Calculated properties

VWSi2C4 (P3m1, No. 156) (lattice parameters set to HfWSi2C4 values) was studied in r2SCAN+SOC, where its density of states within about 0.2 eV of the Fermi level equals 0.383 states/eV per atom.
Si3C (P-3m1, No. 164) (uniaxial [11-20] strain of +1%) was studied in HSE12s, where its density of states within about 0.2 eV of the Fermi level equals 0.122 states/eV per atom, its energy relative to the unstrained cell equals 0.742 meV/atom and its uniaxial stress, positive in tension equals 1.731 GPa.
CeFeGe3 (I4mm) was studied in rev-vdW-DF2 (remark: doubtful: the average over energy may be far from the value at the Fermi level itself, and can even change the other way), where its density of states within about 0.2 eV of the Fermi level equals 1.640 states/eV per atom.
Within DFT (LDA), Sr2GaAl7 (P-4m2, No. 115) is found to have a density of states within about 0.2 eV of the Fermi level of 0.234 states/eV per atom.
Within r2SCAN+rVV10, HfZnIn2 (P4/mmm, No. 123) is found to have a density of states within about 0.2 eV of the Fermi level of 0.285 states/eV per atom.
MgLuZn (P-62m, No. 189) was studied in PBEsol+SOC, where its density of states within about 0.2 eV of the Fermi level equals 0.664 states/eV per atom.
Within MS-B86bl, YAu2Mg2 (I4/mmm, No. 139) (lattice parameters set to YAu2Al2 values) is found to have a density of states within about 0.2 eV of the Fermi level of 0.520 states/eV per atom.
VMnZn (I4mm) was studied in DFT-PBEsol, where its density of states within about 0.2 eV of the Fermi level equals 0.575 states/eV per atom, its mean Fermi velocity equals 1.470 10⁵ m/s, its shear modulus (Hill average) equals 81.00 GPa, its Young's modulus (Hill average) equals 211.9 GPa, its elastic constant C11 equals 320.5 GPa and its elastic constant C12 equals 149.9 GPa.
L21 TaCo2Al ((001)-plane biaxial strain: -1.5%) was studied in DFT-HSE06, where its density of states within about 0.2 eV of the Fermi level equals 0.142 states/eV per atom, its spin polarisation near the Fermi level equals 95.33 %, its largest spin moment on one atom equals 1.355 μB, its energy relative to the unstrained cell equals 6.697 meV/atom and its mean in-plane stress, positive in tension equals -5.440 GPa. When unstrained TaCo2Al (Fm-3m) is measured, the ordered moment is 0.75 μB (for Co).
Within OFR2, TiB (Pnma) is found to have a density of states within about 0.2 eV of the Fermi level of 0.482 states/eV per atom.
Within MN12-SX, Be (P63/mmc, No. 194) is found to have a density of states within about 0.2 eV of the Fermi level of 0.053 states/eV per atom.
Y2BiO2 (I4/mmm) was studied in r2SCAN+SOC, where its density of states within about 0.2 eV of the Fermi level equals 0.128 states/eV per atom.